DFT (PBEsol) gives In2Al3PAs4 (I-4m2) (remark: doubtful) a relative permittivity ε$_r$ (electronic contribution, averaged over directions) of 10.92 and an orientationally averaged refractive index in the long-wavelength limit of 3.304.
SevenNet-l3i5 (machine-learned potential) gives RuZn$_2$Ge (P6$_3$/mmc, No. 194) (remark: doubtful: it relaxed to a cell whose proportions differ from the given one's by over 8%; without LO-TO splitting) a highest-frequency Γ mode without LO–TO splitting of 218 cm⁻¹.
hybrid DFT (HSE06) predicts that Ba$_2$FeAg (R3m, No. 160) (with the lattice vectors of Ba$_2$FeLi) has a magnetic moment per atom of 0.00 Bohr magnetons per atom.
vdW-DF-cx predicts that Heusler NbRu2Ga (Fm-3m) has an electronic density of states near the Fermi level (within about 0.2 eV) of 0.073 states/eV per atom.
DFT (PBEsol) gives BiSbIn$_2$S$_6$ (Pm, No. 6) an effective mass of electrons of 0.28 m_e.
PET-MAD-S 1.6 (machine-learned potential) gives RbKBi2F8 (C2/m) a formation energy of -2.78 eV atom⁻¹.
DFT (PBEsol) predicts that CaBeSi$_2$As$_4$ (I$\bar{4}$, No. 82) (remark: without LO-TO splitting) has a highest-frequency Γ mode without LO–TO splitting of 404 cm⁻¹.
TASK gives LiHfNO (Pmmn) (on the lattice of LiTiNO) a calculated energy band gap of 2.05 eV.
PET-MAD-S 1.6 (machine-learned potential) gives ZnTe (Pnma) (remark: doubtful: it relaxed to a cell whose proportions differ from the given one's by over 8%) an average volume per atom of 29.1 Å3/atom. In experiments on ZnTe (F-43m), the volume is 28.08 Å³/atom (diffraction).
sX-LDA gives rhombohedral Bi2Se3 (R-3m) a calculated energy band gap of 0.63 eV. In the lab, Bi2Se3 (R-3m) shows a band gap of 0.2 eV (trigonal layered, optical measurement).
PBEsol+SOC gives Ba$_2$FeAuN (P4/mmm, No. 123) an electronic density of states near the Fermi level (within about 0.2 eV) of 1.064 states/eV per atom, a maximum local spin moment of 1.417 μ_B and a largest magnitude of the atomic orbital moment μ$_L$ of 0.174 μ_B.
r2SCAN+rVV10 gives GeTiO$_4$ (Cmmm, No. 65) (with the lattice vectors of GeSiO$_4$) a calculated direct band gap of 2.011 eV.
hybrid DFT (HSE06) gives Mg$_2$Sc$_2$Ni (I4/mmm, No. 139) ((001)-plane biaxial strain: +1%) a frequency of the lowest Γ-point optical mode (negative values denote imaginary frequencies) of 105.9 cm⁻¹.
DFT (r2SCAN) predicts that Pb$_2$LaTaO$_6$ (R$\bar{3}$, No. 148) has an effective mass of electrons of 0.47 m_e.
TPSS gives AgIn$_2$PSe$_2$ (I$\bar{4}$m2, No. 119) a calculated energy band gap of 0.00 eV.
MACE-MPA-0 (machine-learned potential) gives Ge$_2$Si$_3$C$_2$ (R3m, No. 160) (4 GPa) (remark: without LO-TO splitting) a highest-frequency Γ mode without LO–TO splitting of 704 cm⁻¹.
DFT (PBEsol) predicts that BaBeSbH (P3m1, No. 156) has a formation energy of -0.66 eV atom⁻¹.
DFT (PBEsol) gives Cs$_2$InAs (Amm2, No. 38) (remark: without LO-TO splitting) a highest-frequency Γ mode without LO–TO splitting of 176 cm⁻¹.
optB88-vdW predicts that PtI2Br2 (P2/m) has a calculated energy band gap of 0.00 eV.
PET-MAD-S 1.6 (machine-learned potential) gives MgZnCd$_2$Te$_4$ (Cm, No. 8) ((010)-plane biaxial strain: -1.5%) an average volume per atom of 32.5 Å3/atom.
LAK gives K$_2$PdO$_2$ (Immm, No. 71) a calculated energy band gap of 1.98 eV.
DFT (r2SCAN) gives AuPt$_3$ (I4/mmm, No. 139) an electronic density of states near the Fermi level (within about 0.2 eV) of 1.327 states/eV per atom, a ⟨v$_F$⟩ of 3.229 10⁵ m/s, a polarization-averaged intraband plasma energy of 5.963 eV, an in-plane Drude plasma frequency of 6.111 eV, an unscreened plasma frequency along c of 5.657 eV and a product of resistivity and electron mean free path, averaged over directions of 6.839 10⁻¹⁶ Ω m².
HSE06+D3(BJ) gives ZrSn$_2$S$_4$Se$_2$ (P3m1, No. 156) (uniaxial ε_[11$\bar{2}$0] = +3%, ε$_⊥$ = 0) a calculated energy band gap of 1.26 eV.
MACE-MPA-0 (machine-learned potential) gives In2Al5N4As3 (Cm) (remark: doubtful: it relaxed to a cell whose proportions differ from the given one's by over 8%) an average volume per atom of 16.3 Å3/atom.